Calculated properties

| Crystal | Space group | System | experimental value | Theory | Remark | Result |
|---|---|---|---|---|---|---|
| Sn3GeO4 | P21 | - | - | MACE-MPA-0 (machine-learned potential) | doubtful: it includes the strain energy of another functional's geometry | E_form -1.3 eV per atom |
| trigonal Ag5Pb2O6 | P-31m, #162 | arsenic incorporated on the lead sublattice (AsPb), with 16.7% arsenic | - | PBE+D3(BJ) | - | DOS within ~0.4 eV of E_F 0.142 states/eV per atom |
| SbVC2 | R3m | neutral Sb-on-V antisite, 28-atom cell, from the pure elements | - | MACE-MPA-0 (machine-learned potential) | doubtful: it relaxed to a cell whose proportions differ from the given one's by over 8% | energy of formation 1.8 eV |
| Y2ScAlN4 | Cm | - | - | DFT-PBE | - | cell length a 5.682 Å; length of lattice vector b 3.281 Å; unit-cell parameter c 10.77 Å; mass density 5.137 g/cc; mean nearest-neighbor separation 2.289 Å; average nearest-neighbor distance around Al (CN = 6) 2.201 Å |
| Ga6P2NAs3 | P31m | - | - | DFT (r2SCAN) | - | Ga2PAs–Ga2NAs mixing energy (P3m1 endmembers as reference) -26.69 meV/atom |
| monoclinic Ga4PAs3 | Cm, #8 | (0 1 0) surface plane, 6.0 Å thick | - | DFT-PBE | - | valence band maximum below the vacuum level 5.1 eV |
| orthorhombic Co2Cu3 | Immm, #71 | - | - | DFT-PBEsol | - | magnetic moment per atom 0.7 μB/atom |
| NaAgO | I4/mmm | (110) surface, 19.9 Å film | - | PBE+D3 | - | calculated energy gap 1.4 eV |
| rhombohedral BiSbSeTe2 | R3m, #160 | - | - | PET-MAD-S 1.6+D3(BJ) (machine-learned potential) | - | lowest q = 0 optical phonon frequency ν_opt (minus sign if imaginary) 40.18 cm^-1 |
| orthorhombic Mg6SiGe2 | Immm, #71 | (0 0 1) surface plane, 20.2 Å thick | - | DFT-PBEsol | - | surface formation energy 0.9 J/m2 |
| tetragonal Ba2ZrRuO6 | P4/mmm, #123 | - | - | r2SCAN+rVV10 | - | DOS within ~0.4 eV of E_F 0.201 states/eV per atom; spin polarisation of the electronic states near the Fermi level -74.38 %; max. atomic spin moment m_s 1.175 μB |
| cubic RuCuAl | F-43m, #216 | tin incorporated on the aluminum sublattice (SnAl), 1 in every 8 substituted | - | DFT (r2SCAN) | doubtful: the moment doesn't fit the electron count, so bands are partly filled on this k-mesh | total spin moment m_s of the cell 0.898 μB; max. atomic spin moment m_s 0.233 μB |
| cubic AlGa3As4 | Pm-3m, #221 | - | - | DFT (LDA) | - | DOS within ~0.4 eV of E_F 0.482 states/eV per atom |
| B2 rubidium chloride | - | (1 1 0) surface plane, 8.2 Å thick | RbCl (Fm-3m): electron affinity 0.5 eV (film, photoelectric yield with synchrotron radiation) | HSE06@PBE | - | CBM depth below vacuum 1.0 eV |
| α-germanium nitride | - | indium incorporated on the germanium sublattice (InGe) (site 2 of 2), 1 in every 12 substituted | - | DFT (LDA) | doubtful: it includes the strain energy of another functional's geometry | substitutional energy 2.9 eV |
| monoclinic Zn2SSe | Cm, #8 | (0 1 0) surface plane, 9.7 Å thick | - | DFT-PBEsol | - | surface formation energy 0.4 J/m2 |